DFT results

formula; symmetry; case; theory; remark; result; experimental value
triclinic NaSr₂InI₂Br₄; P1, triclinic; -; r2SCAN; -; "density ρ 3.728 g/cm³; average nearest-neighbor distance 3.074 Å; unit-cell parameter a 7.780 Å; b 8.083 Å; c 8.275 Å; mean interatomic distance between bromine and its 4 nearest neighbouring atoms 3.159 Å"; -
rhombohedral Cd₄ZnS₄Se; R3m, rhombohedral; -; PET-OMat-S (machine-learned potential); -; V/N 25.6 Å³ per atom; -
wurtzite ZnS; P6₃mc, hexagonal; uniaxially strained by -4.5% along [1-100], zero transverse strain; r2SCAN; -; calculated Eg 2.81 eV; unstrained ZnS (2H, P63mc): band gap = 3.91 eV (2 K, gap at Gamma)
cubic Ti₂VW; Fm-3m, cubic; -; HSE06; -; ΔHf -0.03 eV atom⁻¹; -
tetragonal WNi₄; I4/m, tetragonal; +1.2% uniaxial strain parallel to [110]; r2SCAN; -; wavenumber of the lowest-lying optical phonon at the Brillouin zone centre (negative if imaginary) 178.7 cm-1; -
cubic CsRbMg₂Cl₆; Fm-3m, cubic; -; r2SCAN; -; εs 8.4; -
rhombohedral Sr₃Bi₂Se₆; R-3m, rhombohedral; -1.5% uniaxial strain parallel to [1-100]; r2SCAN+D3(BJ); -; "E(ε) − E(0) 1.300 meV per atom; uniaxial normal stress (compression negative) -0.925 GPa"; -
rhombohedral BaGa₂As₂; R-3m, rhombohedral; -; PBEsol; -; wavenumber of the lowest-lying optical phonon at the Brillouin zone centre (negative if imaginary) 64.16 cm-1; -
trigonal AuCuAl; P3m1, trigonal; -; r2SCAN; -; "in-plane ρ0 × λ (⊥ c) 9.551 10⁻¹⁶ Ω m²; ρ0 × λ (∥ c) 10.13 10⁻¹⁶ Ω m²"; -
tetragonal La₄Cu₄O₄SSe₃; P4mm, tetragonal; -; r2SCAN; -; ΔHf -2.24 eV atom⁻¹; -
tetragonal BaRhCoP₂; I-4m2, tetragonal; -; TASK; -; calculated Eg 0.00 eV; -
Sn3Ge3Se2Te4; Cm; at 6 GPa; rVV10; -; calculated smallest direct gap 0.172 eV; -
hexagonal NaIrTe₂; P6₃/mmc, hexagonal; -; vdW-DF3-opt2; -; V/N 26.3 Å³ per atom; -
tetragonal FePd₂Cu; P4/mmm, tetragonal; -; PBEsol+DMFT; -; "largest local d moment surviving at long times in the paramagnet 2.881 Bohr magnetons; largest instantaneous d-shell moment m_inst 3.005 Bohr magnetons"; -
cubic CaCd₃O₄; Pm-3m, cubic; -; HSE06; -; calculated smallest direct gap 2.419 eV; -
K4SeSO6; P3m1; -; r2SCAN; -; maximum zone-centre phonon frequency ω_max of the modelled cell 963.4 cm-1; -
KAg2CuO2; I4/mmm; -; HSE06; doubtful; calculated Eg 0.83 eV; -
tetragonal LaRhGe; P4/nmm, tetragonal; -; PET-OMat-S (machine-learned potential); -; "G_Hill 35.50 GPa; VRH Young's modulus 90.59 GPa; single-crystal elastic constant C11 142.7 GPa; single-crystal elastic constant C12 52.43 GPa; single-crystal elastic constant C13 40.15 GPa; single-crystal elastic constant C33 82.08 GPa"; -
rhombohedral BaSrPdGa; R3m, rhombohedral; P = 2 GPa; HSE06; -; V/N 33.8 Å³ per atom; -
triclinic MoWC₂; P-1, triclinic; -; LDA (VWN); doubtful: it includes the strain energy of another functional's geometry; E_mix (ref. WC and MoC, both Cmcm) -5.484 meV per atom; -
tetragonal LaTiCu₂Ga; I-4m2, tetragonal; -; PBEsol; -; ΔHf -0.25 eV atom⁻¹; -
zinc-blende CdS; F-43m; +2.25% shear strain between [001] and [110]; r2SCAN; without LO-TO splitting; ω_max(Γ) 228 cm-1; CdS (F-43m): highest zone-centre phonon = 246 cm⁻¹ (film, 4.1 nm, 100 K, in situ resonant Raman)
orthorhombic Mg₂HgZnTe₄; Pmm2, orthorhombic; +1.6% equibiaxial strain in (100); r2SCAN; doubtful; εs 11.4; -
RaCaSe2; R-3m; on the lattice of RaPbSe2; PBEsol; -; εs 15.1; -